- CeSi [No. 62]: DFT-PBEsol average volume per atom 22.3 A^3/atom; vs lab value: volume = 24.42 Å³/atom (diffraction)